Crystal & Space group & System & Theory & Remark & Result & expt. \\
\hline
silver cobalt nickel fluoride AgCo$_2$NiF$_8$ & Cmmm, #65 & - & r2SCAN & not the ground state & net spin moment 0.8 μB per atom & - \\
Ti$_2$V$_2$C$_3$N & R$\bar{3}$m, #166 & - & SevenNet-l3i5 (machine-learned potential) & - & formation energy -0.9 eV per atom & - \\
intermetallic Ti$_5$RhPd$_4$(101) & P4/mmm, #123 & 8.4 Å film & r2SCAN+D3(BJ) & - & surface energy γ 2.7 J m-2 & - \\
InSiS$_3$ & C2/m, #12 & 2D slab, 2 layers & PBEsol+D3(BJ) & - & EA 4.2 eV & - \\
strontium titanium aluminum oxide Sr$_3$TiAl$_2$O$_9$ & P$\bar{3}$m1, #164 & tin dopant on an aluminum site (Sn$_\text{Al}$), 1 in 6 & r2SCAN & - & DOS near E$_F$ (about ±0.4 eV) 0.497 states/eV per atom & - \\
dicobalt boride (Co$_2$B) & I4/mcm, #140 & vanadium dopant on a cobalt site, 25% V & PBEsol & - & DOS near E$_F$ (about ±0.4 eV) 0.946 states/eV per atom; spin polarization ratio near the Fermi energy -13.78 %; net μ$_{spin}$ per cell 2.131 μB; largest atomic spin magnetic moment 0.788 μB & - \\
intermetallic Co$_2$Al$_5$ & P6$_3$/mmc, #194 & gold dopant on an aluminum site (Au$_\text{Al}$) (next to 6 Al and 6 Co), 1 in 20 & LDA & doubtful: the average over energy may be far from the value at the Fermi level itself, and can even change the other way & DOS near E$_F$ (about ±0.4 eV) 0.366 states/eV per atom & - \\
barium palladium phosphide BaPd$_2$P & I4$_1$/amd, #141 & zinc dopant on a palladium site (Zn$_\text{Pd}$), 1 in 16 & MACE-MPA-0 (machine-learned potential) & - & substitution energy E$_{sub}$ 0.2 eV & - \\
InAlPSb & P3m1 & Sn substituting for Sb (next to 1 Al and 3 In), 1 in 18 & SevenNet-l3i5 (machine-learned potential) & - & substitution energy E$_{sub}$ 0.3 eV & - \\
Co5Cu3Al2 & Pm & - & LDA & - & DOS near E$_F$ (about ±0.4 eV) 1.058 states/eV per atom; spin polarization ratio near the Fermi energy -51.61 %; largest atomic spin magnetic moment 1.561 μB & - \\
intermetallic CaMg$_6$Y & P$\bar{6}$m2, #187 & neutral magnesium vacancy (V$_\text{Mg}$) (site 2 of 2), 48-atom cell & r2SCAN+SOC & - & DOS near E$_F$ (about ±0.4 eV) 0.650 states/eV per atom & - \\
K$_2$H$_2$FeOF$_5$ & C2/c, #15 & - & TM & - & largest atomic spin magnetic moment 4.173 μB & - \\
Ba$_2$SrCaSe$_2$S$_2$ & P2/m, #10 & - & AM05 & doubtful: it includes the strain energy of another functional's geometry & formation energy -2.0 eV per atom & - \\
lead mercury sulfide Pb$_2$HgS$_3$ & C2/m, #12 & (010) face, 14.8 Å film & r2SCAN & - & calculated band gap 0.9 eV & - \\
cotunnite-type europium(II) chloride(010) & - & 6.6 Å film & vdW-DF2 & - & largest atomic spin magnetic moment 6.654 μB & - \\
CaCuBi & Pnma & (010) surface, 11.5 Å film & MS1 & - & ionization potential 3.4 eV & - \\
thortveitite-type indium disilicate & - & germanium dopant on an indium site (Ge$_\text{In}$), 1 in 6 & PBEsol & - & net μ$_{spin}$ per cell 0.926 μB; largest atomic spin magnetic moment 0.239 μB & - \\
W6Ag & - & (110) film, about 8 Å thick ({521} on the underlying cubic axes) & vdW-DF2 & - & DOS near E$_F$ (about ±0.2 eV) 0.885 states/eV per atom & - \\
Rb3RhF6 & P-3m1 & - & PBEsol+DMFT & - & maximum long-time d-shell magnetic moment in the paramagnetic phase 0.020 μB; largest instantaneous d-shell moment m$_{inst}$ 0.796 μB & - \\
BeTe & F-43m & Br substituting for Te, 1 in 27 & r2SCAN+rVV10 & doubtful: it includes the strain energy of another functional's geometry & substitution energy E$_{sub}$ 1.4 eV & - \\
Fe4Pt5 & I4/mmm & - & r2SCAN & - & atomic volume 14 Å3/atom & - \\
europium cadmium antimonide EuCd$_2$Sb$_2$ & P$\bar{3}$m1, #164 & (10$\bar{1}$1) face, 10.7 Å film & HSE06 & doubtful & calculated band gap 0.7 eV & bulk EuCd2Sb2 (P-3m1): band gap = 0.52 eV (4 K, infrared transmission edge) \\
Cs$_3$Ag$_3$AsP & R3m, #160 & - & PBEsol & - & longitudinal wave velocity of the polycrystalline aggregate 2.458 km/s; transverse wave speed c$_T$ in a polycrystalline solid 1.214 km/s; elastic Debye temperature θ$_D$ 129.0 K & - \\
intermetallic Ir$_4$CuGa$_3$(100) & I4/mmm, #139 & 4.2 Å film & PET-OMat-S (machine-learned potential) & - & surface energy γ 1.7 J m-2 & - \\
Sr2Pd3AuSnGe3 & Cm & - & r2SCAN & - & ρ 8.116 g/cm^3; ⟨d$_{NN}$⟩ 2.719 Å; a 8.924 Å; b lattice parameter 8.901 Å; lattice parameter c 11.49 Å; β (conventional cell) 112.8 deg & - \\
intermetallic Al$_3$NiPt & P3m1, #156 & - & HSE12 & - & atomic volume 15 Å3/atom & - \\
intermetallic SrPtZn & Pnma, #62 & - & SevenNet-l3i5 (machine-learned potential) & - & Hill shear modulus 19.71 GPa; aggregate Young's modulus Y (VRH) 53.95 GPa; Poisson's ratio ν$_H$ in the Hill approximation 0.368; longitudinal wave velocity of the polycrystalline aggregate 3.311 km/s; transverse wave speed c$_T$ in a polycrystalline solid 1.512 km/s; elastic Debye temperature θ$_D$ 180.1 K & - \\
magnesium cadmium telluride MgCd$_3$Te$_4$ & Pmm2, #25 & - & HSE06 & - & calculated largest eigenvalue gap in the neighborhood of the Fermi level 1.915 eV; calculated highest occupied to lowest unoccupied eigenvalue gap 1.915 eV & - \\
Ag & Fm-3m & (311) surface, 4.9 Å film & PBEsol+D3(BJ) & - & work function Φ 4.4 eV & Ag (Fm-3m): work function = 4.52 eV \\
intermetallic Mn$_3$Ni(100) & I4/mmm, #139 & 5.2 Å film & PBEsol & doubtful & ⟨d$_{NN}$⟩ 2.402 Å; film thickness (nucleus to nucleus) 3.596 Å; minimum atomic pair distance r$_{min}$ 2.376 Å & - \\
intermetallic La$_2$ScZn(110) & P4mm, #99 & 7.5 Å film & r2SCAN & - & work function Φ 3.0 eV & - \\
PtPbAsO$_6$ & P312, #149 & neutral hydrogen interstitial (H$_\text{i}$), 27-atom cell & r2SCAN & - & maximum displacement of a host atom from its unrelaxed position 0.253 Å & - \\